First-principles data

* CuBaSO [Pmmm], uniaxial strain ∥ [001]: +0.75%: AM05 V/N 19.9 Å³/atom
* GaCu<sub>2</sub>Fe [Fm-3m], under 6 GPa pressure: LAK V/N 12.6 Å³/atom
* sodium antimonate [Cmcm], uniaxial strain ∥ [010]: -1%: SevenNet-l3i5 (machine-learned potential) V/N 11.8 Å³/atom [expt.: unstrained NaSbO3 (R-3): volume 12.92 Å³/atom (diffraction)]
* Pt2Al [Pmma], +3% biaxial strain in the (001) plane: r2SCAN V/N 15.2 Å³/atom
* Ge<sub>5</sub>Si<sub>4</sub>C [Imm2]: GFN1-xTB (tight binding) V/N 20.6 Å³/atom
* MoCrSm<sub>2</sub>O<sub>8</sub> [I-4m2], uniaxial strain ∥ [001]: +3%: MACE-MPA-0 (machine-learned potential) V/N 15.5 Å³/atom
* TaSrNO<sub>2</sub> [P4mm]: SevenNet-l3i5 (machine-learned potential) V/N 13.7 Å³/atom
* Ni<sub>3</sub>ZrSr<sub>2</sub>Sb<sub>4</sub> [P-4m2]: PBEsol V/N 21.8 Å³/atom
* VHfSi [P-62m]: PBEsol V/N 15.6 Å³/atom
* oxygen [P4<sub>2</sub>/mnm], under 8 GPa pressure: LDA V/N 10.0 Å³/atom
* Pb<sub>2</sub>ZnPt<sub>2</sub> [P-3m1]: HISS+SOC V/N 21.5 Å³/atom
* BaZn2O3 [Immm]: PBEsol V/N 13.1 Å³/atom
* CeAgCd2 [Fm-3m]: SevenNet-0 (machine-learned potential) V/N 23.7 Å³/atom
* SbS2 [C2/m]: r²SCAN+D3(BJ) V/N 25.0 Å³/atom
* In<sub>6</sub>Ca<sub>2</sub>SiGe [Amm2]: PET-OMat-S (machine-learned potential) V/N 27.3 Å³/atom
* ZnAg<sub>2</sub>SiSSe<sub>3</sub> [Cm], ordering with Cm symmetry, 50% of pairs unlike: HSE06 V/N 23.6 Å³/atom
* In<sub>6</sub>BAs<sub>7</sub> [R3m]: PBEsol V/N 26.2 Å³/atom
* C<sub>12</sub>H<sub>12</sub>N<sub>2</sub>Te<sub>2</sub> [P-1]: rVV10 V/N 11.3 Å³/atom [expt.: volume 11.63 Å³/atom (93 K, diffraction)]
* lanthanum copper oxytelluride [P4/nmm]: PET-OMat-S (machine-learned potential) V/N 20.6 Å³/atom
* CdSnPb<sub>2</sub>Te<sub>4</sub> [C2/m]: PBEsol V/N 31.2 Å³/atom
* YbH<sub>4</sub>As<sub>2</sub> [I4<sub>1</sub>/amd]: MACE-MPA-0 (machine-learned potential) V/N 16.9 Å³/atom
* NaCa2GaO4 [I-42m]: HSE12 V/N 15.0 Å³/atom
* TaNbNi2Si2 [Pmn21]: HISS V/N 13.1 Å³/atom
* NiPt<sub>4</sub>Fe<sub>5</sub> [Pmmm], (001) in-plane biaxial strain of +3.6%: EAM (force field) V/N 13.0 Å³/atom
* MgS<sub>2</sub> [Pa-3]: PET-OMat-S (machine-learned potential) V/N 19.3 Å³/atom
* La3NbO7 [Pnma], +1.2% biaxial strain in the (100) plane: PBEsol V/N 15.0 Å³/atom [expt.: unstrained La3NbO7 (Pnma): volume 14.94 Å³/atom (diffraction)]
* CoAuO<sub>2</sub> [P6<sub>3</sub>/mmc], uniaxial strain ∥ [0001]: -2.25%: r²SCAN+rVV10 V/N 10.7 Å³/atom
* Cu<sub>8</sub>U<sub>3</sub>ScSi<sub>8</sub> [I4mm], (001) in-plane biaxial strain of +1.5%: MACE-MPA-0 (machine-learned potential) V/N 15.7 Å³/atom
* In<sub>6</sub>CN<sub>2</sub> [C2/m]: r2SCAN V/N 17.3 Å³/atom
* In3AuO6 [P-1], at 2 GPa: r2SCAN V/N 12.3 Å³/atom
* antimony phosphide [C2/m], under 0.5 GPa pressure: r2SCAN V/N 27.3 Å³/atom
* C<sub>10</sub>H<sub>4</sub>N<sub>4</sub>S<sub>4</sub> [P2<sub>1</sub>/c], under 2 GPa pressure: rVV10 V/N 11.6 Å³/atom [expt.: C10H4N4S4 (P21/c) at ambient pressure: volume 13.06 Å³/atom (291 K, diffraction)]